Computed values

Compound  Space group  System  Functional  Remark  Result  measured
SrCuPdGa2  #119  -  r²SCAN  -  D(E) averaged from about 0.2 eV below to about 0.2 eV above EF 0.427 states/eV per atom; Drude plasma energy ħω_p averaged over directions 5.534 eV; intraband plasma energy for polarisation parallel to the basal plane 5.650 eV; Drude plasma energy ħω_p along the c axis 5.293 eV; directionally averaged resistivity–mean free path product 12.83 10⁻¹⁶ Ω m²; resistivity–mean free path product in the basal plane 11.53 10⁻¹⁶ Ω m²  -
BeZnS2  #26  -  HSE  -  theoretical energy band gap 4.36 eV  -
Sn4Zn2S3Se3  #156  cell parameters taken from Hg4Zn2S3Se3  r2SCAN+SOC  -  theoretical energy band gap 0.00 eV  -
V4C2AsSe  #187  -  r2SCAN+SOC  -  D(E) averaged from about 0.2 eV below to about 0.2 eV above EF 0.652 states/eV per atom  -
Mn2CrSn  #216  -  PET-OMat-S (machine-learned potential)  -  enthalpy of formation 0.19 eV per atom  -
GeS2  #92  -  r²SCAN  -  volume 24.0 A^3/atom  GeS2 (I-42d): volume 22.88 Å³/atom (diffraction)
Ga7P2As3Sb2  #160  -  GGA-PBEsol  -  arithmetic mean of the Voigt and Reuss shear moduli 38.01 GPa; Young's modulus (Voigt–Reuss–Hill average) 95.53 GPa; c11 119.8 GPa; c12 42.20 GPa; c13 32.41 GPa; c33 135.2 GPa  -
KTlS  #156  -  r²SCAN  -  lowest zone-center optical phonon frequency (negative if imaginary) 84.67 cm^-1; average κL at 300 K 1.429 W/mK; κ_lat ⊥ c at 300 K 1.581 W/mK; c-axis lattice thermal conductivity at 300 K 1.126 W/mK; directionally averaged lattice thermal conductivity at 300 K without isotope scattering 1.432 W/mK  -
GaAl3SbAs3  P3m1  -  r²SCAN  without LO-TO splitting  maximum zone-center phonon frequency (no LO-TO splitting) 380 cm^-1  -
SrCuSi  #129  -  HSE12s  -  volume 22.1 A^3/atom  -
Pb4Ge2S3Se3  #12  -  r²SCAN  doubtful  electron effective mass 0.21 m₀  -
Ta3Cu  #123  -  GGA-PBEsol  without LO-TO splitting  maximum zone-center phonon frequency (no LO-TO splitting) 181 cm^-1  -
Ta6W4CuRh  #139  -  PET-MAD-S 1.6 (machine-learned potential)  -  arithmetic mean of the Voigt and Reuss shear moduli 69.66 GPa; Young's modulus (Voigt–Reuss–Hill average) 186.7 GPa; highest Gamma-point phonon wavenumber of the calculated cell 185.1 cm^-1; ΔE_mix vs. P4/mmm Ta3W2Cu and P4/mmm Ta3W2Rh -10.42 meV atom⁻¹; Poisson's ratio νH in the Hill approximation 0.340; polycrystalline longitudinal sound velocity 4.140 km/s  -
WRu3Al2  P4/mmm  -2% biaxial strain in the (100) plane  HSE  -  volume 13.4 A^3/atom  -
BGa3Al4N8  #156  -  GGA-PBEsol  -  electron effective mass 0.28 m₀  -
Ga2O3  #160  -  LAK  -  volume 10.5 A^3/atom  Ga2O3 (C2/m): volume 10.44 Å³/atom (273 K, diffraction)